{"compound": "Li2AuAgCd4", "space_group": "R3m", "method": "PET-OMAD-S (machine-learned potential)", "c44 [GPa]": 17.35, "ν (Hill average)": 0.382, "polycrystalline longitudinal elastic wave velocity v_l [km/s]": 3.059, "aggregate shear-wave velocity V_S [km/s]": 1.338, "Debye temperature (elastic) [K]": 172.8}
{"compound": "iridium (Ir)", "method": "GGA-PBEsol", "c44 [GPa]": 297.2, "ν (Hill average)": 0.234, "polycrystalline longitudinal elastic wave velocity v_l [km/s]": 5.666, "aggregate shear-wave velocity V_S [km/s]": 3.337, "Debye temperature (elastic) [K]": 456.6, "measured": "C44 = 256 GPa (single crystal, 300 K), Poisson's ratio = 0.26 (fcc, 293 K), longitudinal speed of sound = 5.38 km/s (298 K), transverse speed of sound = 3.05 km/s (fcc), Debye temperature = 425 K (A1)"}
{"compound": "Mg3SeTe2", "space_group": "P3m1", "method": "PET-OMAD-S+D3(BJ) (machine-learned potential)", "c44 [GPa]": 8.18, "ν (Hill average)": 0.392, "polycrystalline longitudinal elastic wave velocity v_l [km/s]": 3.729, "aggregate shear-wave velocity V_S [km/s]": 1.574, "Debye temperature (elastic) [K]": 171.2}
{"compound": "ScCdInO4", "space_group": "R3m", "method": "SevenNet-0 (machine-learned potential)", "c44 [GPa]": 26.25, "ν (Hill average)": 0.384, "polycrystalline longitudinal elastic wave velocity v_l [km/s]": 5.665, "aggregate shear-wave velocity V_S [km/s]": 2.462, "Debye temperature (elastic) [K]": 341.8}
{"compound": "TiHf2C2N", "space_group": "I4mm", "method": "MACE-MPA-0 (machine-learned potential)", "c44 [GPa]": 173.9, "ν (Hill average)": 0.216, "polycrystalline longitudinal elastic wave velocity v_l [km/s]": 7.080, "aggregate shear-wave velocity V_S [km/s]": 4.262, "Debye temperature (elastic) [K]": 620.9}
{"compound": "Zr2RuNiSi2", "space_group": "R-3m", "method": "PET-OMat-S (machine-learned potential)", "c44 [GPa]": 61.85, "ν (Hill average)": 0.354, "polycrystalline longitudinal elastic wave velocity v_l [km/s]": 5.490, "aggregate shear-wave velocity V_S [km/s]": 2.610, "Debye temperature (elastic) [K]": 335.8}
{"compound": "HfNi6Al", "space_group": "P4/mmm", "method": "MACE-MPA-0 (machine-learned potential)", "c44 [GPa]": 121.4, "ν (Hill average)": 0.278, "polycrystalline longitudinal elastic wave velocity v_l [km/s]": 5.556, "aggregate shear-wave velocity V_S [km/s]": 3.083, "Debye temperature (elastic) [K]": 444.9}
{"compound": "bcc lithium", "method": "rev-vdW-DF2", "c44 [GPa]": 11.58, "ν (Hill average)": 0.330, "measured": "C44 = 8.8 GPa (298 K, EBSD-coupled nanoindentation), Poisson's ratio = 0.36 (bcc, polycrystal, derived from measured elastic moduli)"}
{"compound": "theophrastite (H2NiO2)", "system": "relaxed from P-3m1", "method": "r2SCAN+rVV10", "c44 [GPa]": 41.09, "largest atomic spin magnetic moment [μB]": 1.686, "ν (Hill average)": 0.246, "measured": "ordered moment = 2 μB (beta, brucite type, powder, for Ni, neutron diffraction)"}
{"compound": "Mg2PtHg", "space_group": "P63/mmc", "method": "PET-OMAD-S (machine-learned potential)", "c44 [GPa]": 15.14}
{"compound": "bismuth monotelluride (BiTe)", "space_group": "P-3m1", "method": "rVV10", "c44 [GPa]": 26.22, "ν (Hill average)": 0.266}
{"compound": "Au3Mg", "space_group": "Pm-3m", "method": "GGA-PBEsol", "c44 [GPa]": 38.95, "ν (Hill average)": 0.399, "polycrystalline longitudinal elastic wave velocity v_l [km/s]": 3.396, "aggregate shear-wave velocity V_S [km/s]": 1.394, "Debye temperature (elastic) [K]": 183.0}